Crystal	Space group	System	Theory	Remark	Result	experiment
cubic Pd₃Ir	Pm3̄m, No. 221	-	PW91	doubtful	average band velocity magnitude at EF 3.125 10⁵ m/s	-
cubic CaTlBi	F4̄3m, No. 216	-	r²SCAN	-	average band velocity magnitude at EF 5.835 10⁵ m/s	-
rhombohedral IrCu	R3̄m, No. 166	input structure in space group C2/m	RPBE	-	average band velocity magnitude at EF 3.520 10⁵ m/s	-
InGaNSb	Pmm2	-	rSCAN	-	average band velocity magnitude at EF 7.654 10⁵ m/s	-
rhombohedral Mn₂PBr	R3m, No. 160	-	rev-vdW-DF2	-	average band velocity magnitude at EF 2.029 10⁵ m/s; maximum atom-resolved spin moment 3.467 Bohr magnetons	-
AuYO2	P4mm	-	LDA	-	average band velocity magnitude at EF 2.357 10⁵ m/s	-
Co2BeGa	Fm-3m	-	LDA	-	average band velocity magnitude at EF 4.058 10⁵ m/s	-
tetragonal TiNbN₂	P4/mmm, No. 123	in the ZrNbN₂ lattice	LAK	doubtful	average band velocity magnitude at EF 6.885 10⁵ m/s	-
rhombohedral ordered In₀.₅Ga₀.₅P	R3̄m, No. 166	-	GGA-PBE	doubtful	average band velocity magnitude at EF 6.680 10⁵ m/s	-
hexagonal MnTe (manganese telluride)	P6₃/mmc, No. 194	under biaxial strain of +3.6% in the (0001) plane	TPSS	-	average band velocity magnitude at EF 2.836 10⁵ m/s; maximum atom-resolved spin moment 3.943 Bohr magnetons	MnTe (P63/mmc): ordered moment = 4.62 μB (for Mn, at 2 K, by neutron diffraction, on a single crystal)
cubic V₂MoRu	Fm3̄m, No. 225	-	r²SCAN	doubtful	average band velocity magnitude at EF 3.064 10⁵ m/s	-
tetragonal NaPb	P4/mmm, No. 123	-	LDA	doubtful	average band velocity magnitude at EF 10.56 10⁵ m/s	-
tetragonal TiNiCuAl	P4mm, No. 99	+2.4% (001) biaxial strain, out-of-plane dimension fixed	GGA-PBE	-	average band velocity magnitude at EF 3.552 10⁵ m/s; spin polarization near EF 20.83 %; maximum atom-resolved spin moment 0.315 Bohr magnetons; strain energy 11.68 meV atom⁻¹; mean in-plane stress (negative in compression) 6.268 GPa	-
rhombohedral AlCu	R3̄m, No. 166	under biaxial strain of +1% in the (101̄0) plane	GGA-PBE	doubtful	average band velocity magnitude at EF 7.680 10⁵ m/s	-
cubic Zr₃Sc	Pm3̄m, No. 221	-	r²SCAN	-	average band velocity magnitude at EF 3.113 10⁵ m/s	-
tetragonal CaCdSn₂	P4/mmm, No. 123	-	GGA-PBEsol	doubtful	average band velocity magnitude at EF 7.058 10⁵ m/s	-
hexagonal ordered Zr₀.₅Ti₀.₅N	P6̄m2, No. 187	-	LDA (VWN)	doubtful	average band velocity magnitude at EF 4.278 10⁵ m/s	-
orthorhombic BaGe (barium monogermanide)	Cmcm, No. 63	-2% uniaxial strain parallel to [001]	GGA-PBE	doubtful	average band velocity magnitude at EF 2.942 10⁵ m/s	-
hexagonal Hg (mercury)	P6/mmm, No. 191	+1.6% axial strain along [0001] at fixed cross-section	WC	-	average band velocity magnitude at EF 9.941 10⁵ m/s	-
rhombohedral BaZrO₂	R3m, No. 160	-3% axial strain along [0001] at fixed cross-section	GGA-PBE	-	average band velocity magnitude at EF 1.861 10⁵ m/s; strain energy 5.868 meV atom⁻¹; σ_uniaxial (tensile > 0) -2.770 GPa	-
hexagonal close-packed osmium	-	-	GGA-PBE	-	average band velocity magnitude at EF 7.830 10⁵ m/s	-
face-centered cubic aluminum	-	-	PW91	doubtful	average band velocity magnitude at EF 14.92 10⁵ m/s	-
Heusler Co₂FeIn	-	-	revPBE	-	average band velocity magnitude at EF 4.686 10⁵ m/s; maximum atom-resolved spin moment 2.849 Bohr magnetons	-
trigonal InAlNSb	P3m1, No. 156	-	r²SCAN	doubtful	average band velocity magnitude at EF 4.559 10⁵ m/s	-